Within r2SCAN, Pd29Tl7 (Pmm2) (remark: the magnetic order is undecided) is found to have a net magnetization of 0.02 μB per atom.
Within r2SCAN, RhSe2 (Pnma) is found to have a mean atomic volume of 19.7 Å3/atom. Experimentally, RhSe2 (Pa-3) has a volume of 17.84 Å³/atom (diffraction).
Ca2PbZrSi2O10 (P-1) was studied in r2SCAN, where its bulk modulus K equals 116 GPa.
Within the study of adsorption in HSE06+D4 (starting from r2SCAN's structures), the Ge3Si (102) surface (I-42d) is found to have a ΔE_O* (HSE06+D4) of -0.24 eV.